First-principles data

GeBi<sub>2</sub>Sb<sub>2</sub>Se<sub>7</sub> in P3m1 by PET-OMAD-S (machine-learned potential) (remark: doubtful: it includes the strain energy of another functional's geometry) -> formation energy per atom -0.30 eV per atom
ordered GaTe<sub>0.5</sub>Se<sub>0.5</sub> in P-6m2 by PBE+D3(BJ) -> formation energy per atom -0.40 eV per atom
Sc<sub>6</sub>AlN<sub>7</sub> in C2/m by r2SCAN+rVV10 -> formation energy per atom -2.10 eV per atom
Si<sub>2</sub>C<sub>3</sub> in R-3m by DFT (LDA) (remark: doubtful: it includes the strain energy of another functional's geometry) -> formation energy per atom 0.50 eV per atom
B<sub>3</sub>Al<sub>2</sub>P<sub>3</sub>As<sub>2</sub> in Imm2 by PET-MAD-S 1.6 (machine-learned potential) -> formation energy per atom -0.23 eV per atom
In<sub>4</sub>GeO<sub>8</sub> in C2/m by DFT-r2SCAN (remark: doubtful: it includes the strain energy of another functional's geometry) -> formation energy per atom -1.74 eV per atom
RbCuScN2 in P-4m2 by DFT (LDA) -> formation energy per atom -0.69 eV per atom
Ge<sub>11</sub>Si in Cm by DFT-PBE (remark: doubtful: it includes the strain energy of another functional's geometry) -> formation energy per atom 0.02 eV per atom
Cr2SeTe in P-6m2 by MACE-MPA-0 (machine-learned potential) -> formation energy per atom -0.15 eV per atom
AuCrC2O6 in R-3 by DFT (LDA) (remark: doubtful) -> formation energy per atom -1.38 eV per atom
TiWTe4 in P-6m2 by r2SCAN+rVV10 (remark: doubtful: it includes the strain energy of another functional's geometry) -> formation energy per atom -0.38 eV per atom
Sr<sub>4</sub>MnSn<sub>3</sub>O<sub>12</sub> in P4/mmm by PBE+U -> formation energy per atom -2.54 eV per atom
ordered Sr<sub>0.5</sub>Ca<sub>0.5</sub>ZrO<sub>3</sub> in Fm-3m by DFT-PBEsol -> formation energy per atom -3.26 eV per atom
Ti<sub>2</sub>VMn<sub>2</sub>Zn<sub>3</sub> in Amm2 by revPBE (remark: doubtful: it includes the strain energy of another functional's geometry) -> formation energy per atom -0.06 eV per atom
InSe, sheet by DFT-PBEsol -> formation energy per atom -0.48 eV per atom
SnSi<sub>5</sub>C<sub>6</sub> in R3 by DFT-r2SCAN (remark: doubtful: it includes the strain energy of another functional's geometry) -> formation energy per atom -0.12 eV per atom
ordered Mg<sub>0.75</sub>Zn<sub>0.25</sub>Te in Cmmm by WC (remark: doubtful: it includes the strain energy of another functional's geometry) -> formation energy per atom -0.66 eV per atom
Zn4PtSeTe4 in P4mm by DFT-PBE -> formation energy per atom -0.06 eV per atom
LiAgO in F-43m by DFT (LDA) -> formation energy per atom -0.79 eV per atom
ordered Cd<sub>0.5</sub>Hg<sub>0.25</sub>Zn<sub>0.25</sub>Se in Cm by DFT-PBEsol -> formation energy per atom -0.42 eV per atom
ordered Mo<sub>0.75</sub>W<sub>0.25</sub>Si<sub>2</sub> in Immm by DFT-r2SCAN (remark: doubtful: it includes the strain energy of another functional's geometry) -> formation energy per atom -0.43 eV per atom
In<sub>4</sub>NSb<sub>3</sub> in Amm2 by DFT (LDA) -> formation energy per atom 0.11 eV per atom
TiSnS<sub>4</sub> in P-3m1 by r2SCAN+rVV10 -> formation energy per atom -1.07 eV per atom
Ta2NbWC4 in R3m by DFT-PBEsol -> formation energy per atom -0.45 eV per atom
Sr2SnTiO6 in Amm2 by PBE+rVV10L (remark: doubtful: it includes the strain energy of another functional's geometry) -> formation energy per atom -2.76 eV per atom
PbGeSi<sub>2</sub>O<sub>8</sub> in P3m1 by DFT-PBEsol -> formation energy per atom -1.76 eV per atom
CsGaOSe in Pmm2 by DFT-PBEsol -> formation energy per atom -1.09 eV per atom
B2 MgAg in Pm-3m by DFT-PBE -> formation energy per atom -0.25 eV per atom [experimental value: formation enthalpy = -36.9 kJ/mol (at 273 K, by solution calorimetry)]
VCr<sub>3</sub>C<sub>4</sub> in Pmmm by PBE+rVV10L (remark: doubtful: it includes the strain energy of another functional's geometry) -> formation energy per atom -0.03 eV per atom
In3AlAs3P in R3m by DFT-PBEsol -> formation energy per atom -0.25 eV per atom
Li<sub>2</sub>Co<sub>9</sub>In<sub>3</sub>C<sub>4</sub> in P6/mmm by DFT-PBE -> formation energy per atom 0.07 eV per atom
BaGeAs2 in P3m1 by PBE+D3(BJ) -> formation energy per atom -0.07 eV per atom